Computed values

At the r2SCAN+rVV10 level, the (010) surface of monoclinic TiNbCN (space group C2/m) (7.7-Å-thick slab) shows a N(E) within ~0.2 eV of E_F of 0.414 states/eV per atom.
According to LDA, Sb substituting for W (site 2 of 2) in W3MoSe8 (space group P-6m2) (1 in 9) (remark: doubtful: it includes the strain energy of another functional's geometry) has a substitution energy of 4.47 eV.
According to PET-OMat-S (machine-learned potential), Zr substituting for Ti in Ti2CoNiSi8 (space group Cmmm) (1 in 4) has a substitution energy of -0.04 eV.
According to PBE+D3(BJ), the (11-20) surface of trigonal MgHgZnTe3 (space group P3m1) (9.0-Å-thick slab) has an E_vac − E_VBM of 5.31 eV.
According to r²SCAN, tetragonal NbCo2Al (space group P4/mmm) has a heat of formation of -0.28 eV atom⁻¹.
According to GGA-PBEsol, the (110) surface of tetragonal Li2ClF (space group P4/mmm) (4.8-Å-thick slab) (remark: doubtful: the cells may differ in a second way, such as a distortion that only some of them made, so their differences needn't come from the stated change) has an electron affinity (EA) of 1.38 eV.
According to r2SCAN+D3(BJ), trigonal Hf2SSe2Te (space group P3m1) has an a of 3.664 angstrom and a unit cell dimension c of 13.03 angstrom.
According to PBE+D3(BJ), Be2BrCl3 (space group Cm) has an ε_s of 3.7.
According to GGA-PBE, the (010) surface of orthorhombic PdGe (3.5-Å-thick slab) has a computed band gap of 0.00 eV.
At the PBE+D3(BJ) level, a Sc(Ti) center in trigonal Hf2TiSe6 (space group P-3m1) (1 in every 4 substituted) shows an a of 3.668 angstrom, a unit cell dimension c of 17.93 angstrom, a doped-site bond distance d_avg, averaged over the 6 nearest neighbours of 2.664 angstrom and a volume change per atom of 0.889 %.
At the SevenNet-0 (machine-learned potential) level, PtNiSi2 (space group Pmc21) shows a volume of 13.7 Å³/atom.
At the r²SCAN level, the (100) surface of SiC (space group Pmma) (6.0 Å film) shows a work function Φ of 4.40 eV. As measured, SiC (phase not stated) has a work function of 4.4 eV.
At the GGA-PBEsol level, orthorhombic ZrSnSe4 (space group Imma) shows a N(E) within ~0.4 eV of E_F of 0.292 states/eV per atom.
According to WC, In3AlSbP3 (space group Pmm2) (remark: doubtful: it includes the strain energy of another functional's geometry) has an enthalpy of mixing ΔH_mix from the Pmm2 end members In3AlP4 and In3AlSb4 of 42.51 meV per atom.
According to MACE-MPA-0+D3(BJ) (machine-learned potential), tetragonal HfO2 has a volume of 11.0 Å³/atom. Experiment gives HfO2 (P21/c) a volume of 11.53 Å³/atom (diffraction).
According to GGA-PBE, the (100) surface of monoclinic Cu3In2AlO6 (space group C2/m) (7.1-Å-thick slab) has a nearest-neighbor distance averaged over all atoms of 1.867 angstrom, a slab thickness d between the centres of the outermost atoms of 6.473 angstrom and a minimum distance between any two atoms of 1.809 angstrom.
According to r2SCAN+D3(BJ), rhombohedral ZnCd3TeSe3 (space group R3m) has a CBM effective mass of 0.10 m_e.
At the LDA level, the (010) surface of monoclinic GeSiP2 (space group Cm) (5.2-Å-thick slab) (remark: doubtful: it includes the strain energy of another functional's geometry) shows a surface formation energy of 1.17 J m-2.
According to r²SCAN, orthorhombic In5AlAs5P (space group Pmm2) has a CBM effective mass of 0.04 m_e.
At the GGA-PBE level, rhombohedral TiIrO3 (space group R3c) shows a density of 8.733 g cm⁻³, a nearest-neighbor distance averaged over all atoms of 1.995 angstrom, an a of 5.003 angstrom, a unit cell dimension c of 15.16 angstrom and an average distance d_avg from Ir to the 6 nearest atoms of 2.113 angstrom.
According to r²SCAN, a film, in (10-10) orientation, of MgTe (approximately 7 Å thick, with Se on the outermost Te sites) has an E_vac − E_VBM of 5.83 eV.
According to GGA-PBE, a Fe(Bi) center (site 3 of 4) in trigonal Bi2Te (space group P-3m1) (1 in every 24 substituted) has an a of 4.527 angstrom, a unit cell dimension c of 23.44 angstrom, a doped-site bond distance d_avg, averaged over the 6 nearest neighbours of 2.826 angstrom and a volume change per atom of -2.587 %.
According to GGA-PBE, the (11-20) surface of trigonal InGa2AsSb2 (space group P3m1) (6.6-Å-thick slab) has a nearest-neighbor distance averaged over all atoms of 2.622 angstrom, a slab thickness d between the centres of the outermost atoms of 5.304 angstrom and a minimum distance between any two atoms of 2.468 angstrom.
According to RPBE+D3, the (11-20) surface of trigonal Al2NP (space group P3m1) (6.9-Å-thick slab) has an electron affinity (EA) of 3.59 eV.